Simulation summary

Formula, Symmetry, System, Theory, Result, experiment
Na2Al2SSe3, C2, "neutral O interstitial, 48-atom cell", HSE06, calculated widest band gap in the vicinity of the Fermi level 3.659 eV; calculated highest occupied to lowest unoccupied eigenvalue gap 3.659 eV, -
In2Al4P3Sb3, P3m1, "Zn-for-In substitution (next to 3 P and 1 Sb), 1 of 8 replaced", r²SCAN0, calculated widest band gap in the vicinity of the Fermi level 0.528 eV; calculated highest occupied to lowest unoccupied eigenvalue gap 0.000 eV, -
Hf3Zr2Se10, -, "neutral Hf antisite on the Zr site in a sheet, 30-atom supercell", MS1, calculated widest band gap in the vicinity of the Fermi level 0.680 eV; calculated highest occupied to lowest unoccupied eigenvalue gap 0.680 eV, -
1T-SnSe2, P-3m1, "Ti substituting for Sn, 1 in 9", r²SCAN+rVV10, calculated widest band gap in the vicinity of the Fermi level 0.591 eV; calculated highest occupied to lowest unoccupied eigenvalue gap 0.591 eV, "undoped SnSe2 (trigonal, P-3m1): band gap 0.97 eV"
gallium selenide, P-6m2, "B-for-Se substitution (site 1 of 2), 1 of 16 replaced", optB86b-vdW, calculated widest band gap in the vicinity of the Fermi level 0.564 eV; calculated highest occupied to lowest unoccupied eigenvalue gap 0.000 eV, undoped GaSe (P-6m2): band gap 2.0 eV (300 K)
Cd5CuZnSTe6, P1, near configuration, r²SCAN, calculated widest band gap in the vicinity of the Fermi level 0.962 eV; calculated highest occupied to lowest unoccupied eigenvalue gap 0.000 eV, -
YScIn2N4, C2/m, "Ge-for-In substitution (site 2 of 2), dopant: Ge, 12.5%", HSE06, calculated widest band gap in the vicinity of the Fermi level 1.938 eV; calculated highest occupied to lowest unoccupied eigenvalue gap 0.000 eV, -
magnesium orthosilicate, Cmc21, "Re-for-Si substitution, 1 of 6 replaced", HISS, calculated widest band gap in the vicinity of the Fermi level 3.517 eV; calculated highest occupied to lowest unoccupied eigenvalue gap 3.517 eV; net spin magnetization integrated over the cell 3 μ_B; maximum local spin moment 1.737 μ_B, "undoped Mg2SiO4 (forsterite, Pnma): band gap 8.8 eV (298 K, approximate value)"
Li9NS3, Pm-3m, "neutral N antisite on the S site, 52-atom supercell", HSE06, calculated widest band gap in the vicinity of the Fermi level 1.742 eV; calculated highest occupied to lowest unoccupied eigenvalue gap 1.568 eV; net spin magnetization integrated over the cell 1 μ_B; maximum local spin moment 0.728 μ_B, -
InAl3N2P2, Pm, "Sn-for-In substitution, 1 of 4 replaced", r²SCAN, calculated widest band gap in the vicinity of the Fermi level 0.284 eV; calculated highest occupied to lowest unoccupied eigenvalue gap 0.000 eV, -
RbK3Cu2As2, Pm, "neutral H interstitial, 32-atom cell", r²SCAN+D4, calculated widest band gap in the vicinity of the Fermi level 0.761 eV; calculated highest occupied to lowest unoccupied eigenvalue gap 0.000 eV, -
Cu2SiTe3, Cc, "Sb-for-Te substitution (site 3 of 3), 1 of 18 replaced", HSE06, calculated widest band gap in the vicinity of the Fermi level 0.768 eV; calculated highest occupied to lowest unoccupied eigenvalue gap 0.000 eV, -
lithium sulfate, Cmcm, "N-for-O substitution (2-fold site), 1 of 24 replaced", HSE06, calculated widest band gap in the vicinity of the Fermi level 4.718 eV; calculated highest occupied to lowest unoccupied eigenvalue gap 2.833 eV; net spin magnetization integrated over the cell 1 μ_B; maximum local spin moment 0.539 μ_B, -
Rb2Cd2SSe2, C2/m, -, LMBJ, calculated widest band gap in the vicinity of the Fermi level 2.804 eV; calculated highest occupied to lowest unoccupied eigenvalue gap 2.804 eV, -
inverse perovskite Ba3SiO, -, -, r²SCANh, calculated widest band gap in the vicinity of the Fermi level 0.893 eV; calculated highest occupied to lowest unoccupied eigenvalue gap 0.893 eV, "band gap 0.62 eV (orthorhombic inverse perovskite, ceramic, 300 K, diffuse reflectance)"
CsHSe, R3m, "neutral Se vacancy, 36-atom supercell", HSE06, calculated widest band gap in the vicinity of the Fermi level 3.184 eV; calculated highest occupied to lowest unoccupied eigenvalue gap 3.184 eV, -